| Crystal | Space group | System | Method | Remark | Result | measured |
|---|---|---|---|---|---|---|
| orthorhombic Ag<sub>2</sub>HgSiTe<sub>4</sub> | #31 | - | DFT (r2SCAN) | - | conduction-band effective mass 0.06 m_e | - |
| orthorhombic elemental gallium | #63 | P = 12 GPa | DFT (PBEsol) | doubtful | mean magnitude of the group velocity on the Fermi surface 15.77 10⁵ m/s | - |
| Zr3GeO8 | Pmmm | - | vdW-DF-cx | - | volume 12.1 Å³/atom | Zr3GeO8 (I-42m): volume = 10.91 Å³/atom (diffraction) |
| TeSe3O | P1 | - | DFT (PBEsol) | - | conduction-band effective mass 0.99 m_e | - |
| SrSc2O4 | Fd-3m | - | DFT (LDA) | doubtful: it includes the strain energy of another functional's geometry | E<sub>form</sub> -3.67 eV per atom | - |
| Ba2Sc2AsP | Imma | - | MS-B86bl | - | D(E) averaged from about 0.4 eV below to about 0.4 eV above E<sub>F</sub> 0.912 states/eV per atom | - |
| Na2InAsI6 | R3 | - | DFT (PBEsol) | - | lowest optical phonon frequency at Γ (imaginary shown as negative) 31.44 cm-1 | - |
| Cu2SnTe3 | Imm2 | +3% biaxial strain in the (010) plane | DFT (r2SCAN) | - | a-axis length 4.493 Å; unit-cell parameter b 12.73 Å; lattice constant c 6.264 Å; density 5.826 g/cm³; mean nearest-neighbor separation 2.637 Å; shortest Cu–neighbor distance in the first coordination shell 2.602 Å | Cu2SnTe3 (Imm2): a = 4.274, b = 12.833 Å (powder XRD, on the paper's own axes); unstrained Cu2SnTe3 (cubic, F-43m): density = 6.28 g/cm³ (calculated from X-ray cell) |
| trigonal Rh<sub>2</sub>AlSi<sub>2</sub> | #164 | - | DFT (r2SCAN) | - | density 6.683 g/cm³; mean nearest-neighbor separation 2.396 Å; a-axis length 4.109 Å; lattice constant c 4.912 Å; mean distance d<sub>avg</sub> of the 8 nearest atoms from the Rh site 2.505 Å | - |
| tetragonal ordered Zn<sub>0.25</sub>Cd<sub>0.75</sub>ZrBi | #107 | - | hybrid DFT (HSE06) | - | E<sub>form</sub> -0.33 eV per atom | - |
| tetragonal Rb<sub>2</sub>SrMgSb<sub>2</sub> | #115 | - | AK13 | - | computed energy gap 2.55 eV | - |
| Hf2FeCu | Fm-3m | - | PET-OMat-S (machine-learned potential) | - | volume 16.1 Å³/atom | - |
| VFeCoSi | F-43m | - | DFT (PBEsol) | without LO-TO splitting | ω<sub>max</sub>(Γ) 345 cm-1 | - |
| Ba3Mg2CdO6 | C2 | - | DFT (PBEsol) | - | conduction-band effective mass 0.43 m_e | - |
| monoclinic ordered Ba<sub>2</sub>Sn<sub>0.5</sub>Si<sub>0.5</sub>O<sub>4</sub> | #6 | - | mTASK | - | computed direct gap E<sub>g</sub>,dir 5.380 eV | - |
| tetragonal CaAuCuGe<sub>2</sub> | #119 | - | DFT (PBEsol) | - | lowest optical phonon frequency at Γ (imaginary shown as negative) 24.51 cm-1; phonon-limited in-plane resistivity ρ<sub>ab</sub> at room temperature 22.29 micro-ohm cm; phonon contribution to the c-axis resistivity at room temperature 11.67 micro-ohm cm; electron-phonon interaction constant lambda 0.492; 300 K electron mean free path 7.971 nm | - |